DFT results

CdCu2SiS4 (space group Pmn2_1, No. 31) was studied in r²SCANh, where its volume equals 19.1 Å^3/atom. Experimentally, CdCu2SiS4 (Pmn21) has a volume of 19.24 Å³/atom (diffraction).